Compound; Space group; System; Theory; Remark; Result; lab value
trigonal Cd3SeTe2; P3m1; using the Hg3SeTe2 cell parameters; HSEsol; -; calculated energy gap 0.98 eV; -
hexagonal FeSe; P63/mmc; (0001)-plane biaxial strain: -0.75%; DFT (PBE); -; "cell length a 3.798 Å; c lattice constant 5.044 Å; theoretical density 7.104 g/cm3; mean distance to the closest neighbouring atom 2.526 Å; shortest Fe–neighbor distance in the first coordination shell 2.522 Å; distance from Fe to its farthest first-shell neighbor 2.530 Å"; "unstrained FeSe (NiAs type, P63/mmc): a = 3.61, c = 5.87 Å (composition may deviate from nominal); unstrained FeSe (hexagonal, P63/mmc): density 6.7 g/cm³ (298 K)"
defect chalcopyrite ZnGa2S4; I-4; -; PBE+D3(BJ); -; "cell length a 5.264 Å; c lattice constant 10.35 Å; theoretical density 3.857 g/cm3; mean distance to the closest neighbouring atom 2.299 Å; min. NN distance for Ga 2.292 Å"; a = 5.274, c = 10.44 Å (defect chalcopyrite, 298 K, structure uncertain), density 3.8 g/cm³ (thiogallate)
As2Sb2S3Se3; R3m; at 1 GPa; PBE+D3(BJ); -; directionally averaged hole effective mass (harmonic mean) 0.798 mₑ; -
ZrSi2; I4/mmm; -; DFT (PBE); -; "cell length a 3.285 Å; c lattice constant 9.184 Å; theoretical density 4.938 g/cm3; mean distance to the closest neighbouring atom 2.668 Å"; ZrSi2 (phase not stated): density 4.88 g/cm³ (orthorhombic)
V2STe2; P-6m2; no spin; TPSS; doubtful: it includes the strain energy of another functional's geometry; ΔE with respect to the FM-initialized state 109.7 meV per V atom; -
rhombohedral AgNbO3; R-3; using the NaNbO3 cell parameters; DFT (r2SCAN); -; calculated direct gap Eg,dir 2.713 eV; unstrained AgNbO3 (Pbcm): band gap 2.8 eV (polycrystal, UV-vis absorption)
V2H; C222; -; DFT (r2SCAN); -; "cell length a 3.075 Å; b 4.352 Å; c lattice constant 4.356 Å; theoretical density 5.861 g/cm3; mean distance to the closest neighbouring atom 1.778 Å; shortest V–neighbor distance in the first coordination shell 1.778 Å"; -